{"compound": "1T-ZrSe2", "space_group": "P-3m1", "method": "r2SCAN+rVV10", "bulk modulus [GPa]": 34}
{"compound": "Ge1 Mg2 O6 Si1", "space_group": "No. 146", "method": "MACE-MPA-0 (machine-learned potential)", "bulk modulus [GPa]": 176}
{"compound": "PtNi3Al4", "space_group": "Pm", "method": "MACE-MPA-0 (machine-learned potential)", "bulk modulus [GPa]": 158}
{"compound": "Al4 As3 Sb1", "space_group": "No. 156", "method": "PET-OMat-S (machine-learned potential)", "bulk modulus [GPa]": 60}
{"compound": "Au-Ag-Mg compound AuAgMg2", "space_group": "No. 123", "method": "MACE-MPA-0 (machine-learned potential)", "bulk modulus [GPa]": 66}
{"compound": "silver copper bromide (AgCuBr2)", "space_group": "No. 156", "method": "DFT-PBEsol", "bulk modulus [GPa]": 43}
{"compound": "Mo-Al-Ga compound Mo6AlGa", "space_group": "No. 200", "method": "PET-MAD-S 1.6 (machine-learned potential)", "bulk modulus [GPa]": 183}
{"compound": "Au", "space_group": "Fm-3m", "measured": "bulk modulus = 173.2 GPa (300 K)", "method": "EAM (force field)", "bulk modulus [GPa]": 167}
{"compound": "tin germanide (Sn5Ge3)", "space_group": "No. 215", "method": "DFT-PBE", "bulk modulus [GPa]": 43}
{"compound": "VSSe", "space_group": "P3m1", "method": "PBE+D3(BJ)", "bulk modulus [GPa]": 43}
{"compound": "B1 Ga1 P2", "space_group": "No. 160", "method": "MACE-MPA-0 (machine-learned potential)", "bulk modulus [GPa]": 95}
{"compound": "lead hafnium titanium oxide (Pb2HfTiO6)", "space_group": "No. 225", "method": "DFT-PBEsol", "bulk modulus [GPa]": 186}
{"compound": "calcium lead tin oxide (Ca2PbSnO6)", "space_group": "No. 123", "method": "MACE-MPA-0 (machine-learned potential)", "bulk modulus [GPa]": 140}
{"compound": "barium ruthenium tantalum oxide (Ba2RuTaO6)", "space_group": "No. 123", "method": "MACE-MPA-0 (machine-learned potential)", "bulk modulus [GPa]": 156}
{"compound": "Ge2 Sc2 Te5", "space_group": "No. 164", "method": "rVV10", "bulk modulus [GPa]": 36}
{"compound": "sodium silver chloride (NaAgCl2)", "space_group": "No. 123", "method": "PET-OMat-S (machine-learned potential)", "bulk modulus [GPa]": 32}
{"compound": "O7 Sb2 Sn2", "space_group": "No. 227", "method": "DFT-PBEsol", "bulk modulus [GPa]": 168}
{"compound": "lanthanum zinc silicide (LaZn2Si2)", "space_group": "No. 44", "method": "PET-MAD-S 1.6 (machine-learned potential)", "bulk modulus [GPa]": 87}
{"compound": "Zn-Mn compound Zn3Mn", "space_group": "No. 221", "method": "DFT-PBEsol", "remark": "not the ground state", "bulk modulus [GPa]": 103}
{"compound": "Cd4 Mg3 Se1 Te6", "space_group": "No. 8", "method": "PET-OMat-S (machine-learned potential)", "bulk modulus [GPa]": 35}
{"compound": "wurtzite GaN", "space_group": "P63mc", "measured": "bulk modulus = 195 GPa (wurtzite)", "method": "DFT-PBEsol", "bulk modulus [GPa]": 189}
{"compound": "WZrSi2", "space_group": "Pmc21", "method": "MACE-MPA-0 (machine-learned potential)", "bulk modulus [GPa]": 155}
{"compound": "wurtzite LiBr", "measured": "LiBr (rock salt, Fm-3m): bulk modulus = 23.83 GPa (300 K, isothermal, from single-crystal elastic constants, ultrasonic pulse)", "method": "PBE+D3(BJ)", "bulk modulus [GPa]": 22}
{"compound": "Se1 Te1 Zn2", "space_group": "No. 156", "method": "Stillinger-Weber (force field)", "bulk modulus [GPa]": 78}
{"compound": "HgMg2SSe2", "space_group": "Imm2", "method": "MACE-MPA-0 (machine-learned potential)", "bulk modulus [GPa]": 46}
{"compound": "In3PAsSb", "space_group": "Cm", "method": "DFT-PBE", "bulk modulus [GPa]": 47}
{"compound": "magnesium copper oxide (Mg3CuO4)", "space_group": "No. 8", "method": "MACE-MPA-0 (machine-learned potential)", "bulk modulus [GPa]": 129}
{"compound": "silver copper tin antimonide (Ag4Cu5Sn2Sb)", "space_group": "No. 8", "method": "PET-MAD-S 1.6 (machine-learned potential)", "remark": "doubtful: it relaxed to a cell whose proportions differ from the given one's by over 8%", "bulk modulus [GPa]": 98}
{"compound": "B2 RuAl", "measured": "bulk modulus = 208 GPa (polycrystal, experimental column of Table 8)", "method": "DFT-PBE", "bulk modulus [GPa]": 202}
{"compound": "B2 In1 P3", "space_group": "No. 146", "method": "PET-MAD-S 1.6 (machine-learned potential)", "bulk modulus [GPa]": 92}
{"compound": "W-Al compound W3Al", "space_group": "No. 223", "system": "using the V3Al cell parameters", "method": "PET-OMAD-S (machine-learned potential)", "bulk modulus [GPa]": 429}
{"compound": "HfTa3C4", "space_group": "C2/m", "method": "PET-OMat-S (machine-learned potential)", "bulk modulus [GPa]": 291}